First-principles data

At the PBE level, FePd$_{2}$PtNi$_{4}$ in P4mm shows a density of states within about 0.2 eV of the Fermi energy of 1.235 states/eV per atom, a spin polarization near the Fermi level of -60.51 % and a highest spin moment of any atom of 3.014 Bohr magnetons.
At the PET-MAD-S 1.6 (machine-learned potential) level, Cu$_{2}$InAlO$_{4}$ in C2/m (-0.8% uniaxial strain along [010]) shows a volume per atom of 11.7 Å³/atom.
According to PBE, Ge13Si3 in Cm (-0.5% uniaxial strain along [010]) has a strain energy of 0.234 meV/atom and a uniaxial stress (tension positive) of -0.619 GPa.
At the HSE06 level, chromium niobate in Cmmm (+0.75% uniaxial strain along [010]) shows a highest spin moment of any atom of 2.466 Bohr magnetons.
At the PET-OMat-S (machine-learned potential) level, Sr3Ru2S7 in C2/m shows a formation energy of -1.01 eV per atom.
According to HSE06@PBE, Li$_{5}$Cl$_{4}$Br in Immm (+2.4% biaxial strain in the (010) plane, other dimensions held) has a calculated bandgap of 6.63 eV.
At the HSE06@PBE level, Ba$_{2}$LaTaO$_{6}$ in R$\bar{3}$ shows a calculated bandgap of 5.38 eV.
According to optB86b-vdW, HfGe in Fm$\bar{3}$m has a density of states within about 0.2 eV of the Fermi energy of 0.271 states/eV per atom, a mean magnitude of the group velocity on the Fermi surface of 4.733 10⁵ m/s, a modulus of rigidity (Hill average) of 51.05 GPa, an isotropic Young's modulus in the Voigt–Reuss–Hill (VRH) scheme of 134.2 GPa, a second-order elastic constant C$_{11}$ of 290.2 GPa and a second-order elastic constant C$_{12}$ of 35.98 GPa.
At the SevenNet-l3i5 (machine-learned potential) level, KLaZr$_{2}$O$_{6}$ in P4/mmm shows a bulk modulus of 154 GPa.
According to LDA, Nb$_{5}$CN$_{4}$ in R$\bar{3}$m (at 3 GPa) has a volume per atom of 10.4 Å³/atom.
At the PBE level, inverse spinel magnesium orthostannate in Imma shows a cell length a of 6.115 Å, a unit-cell edge length b of 6.290 Å, a c of 8.689 Å, a crystallographic density D$_{x}$ of 4.598 g cm⁻³, an average nearest-neighbor distance of 2.039 Å and a shortest O–X distance (X in the first shell) of 2.012 Å. In the lab, Mg2SnO4 (Fd-3m) shows a density of 4.74 g/cm³.
According to rSCAN, O2-type LCO has a calculated bandgap of 1.85 eV.
At the PBEsol level, CdInAlO$_{4}$ in R3m (-1.5% uniaxial strain along [0001], other dimensions held) shows a calculated min. direct gap of 1.209 eV.
According to MACE-MPA-0 (machine-learned potential), Fe$_{3}$Co$_{2}$Ni$_{7}$ in Pmm2 (+3.6% biaxial strain in the (001) plane) has a volume per atom of 11.5 Å³/atom.
At the PBE level, WMo3Te8 in Imm2 (remark: doubtful: it includes the strain energy of another functional's geometry) shows a formation energy of -0.15 eV per atom.
According to AM05, a two-dimensional structure of tantalum diselenide has a density of states within about 0.2 eV of the Fermi energy of 0.810 states/eV per atom.
At the r2SCAN level, FeCo3S8 in R-3 (remark: doubtful: it includes the strain energy of another functional's geometry) shows a formation energy of -0.46 eV per atom.
According to vdW-DF-cx, CaFeOS in Cmc2$_{1}$ (-0.5% biaxial strain in the (001) plane) has a highest spin moment of any atom of 2.960 Bohr magnetons.
According to rSCAN, BaPt$_{5}$ in P6/mmm has a density of states within about 0.2 eV of the Fermi energy of 0.582 states/eV per atom.
According to PBEsol, cubic rubidium hexabromostannate (remark: doubtful) has a mean high-frequency relative permittivity of 3.646 and a directionally averaged long-wavelength refractive index of 1.909.
According to TPSS, WMo5C6 in Amm2 (-1.5% uniaxial strain along [001]) has a volume per atom of 10.3 Å³/atom.
According to PBE, ZrCo$_{3}$B$_{3}$C in P6$_{3}$/m has a magnetic moment per atom of 0.00 μB per atom.
According to PET-OMat-S (machine-learned potential), Pt$_{5}$B$_{4}$ in P6$_{3}$/mmc has a second-order elastic constant C$_{44}$ of 55.24 GPa.
According to HSE06, zinc-blende InAs in F-43m has a calculated min. direct gap of 0.449 eV. When it is measured, the band gap is 0.42 eV (zinc blende).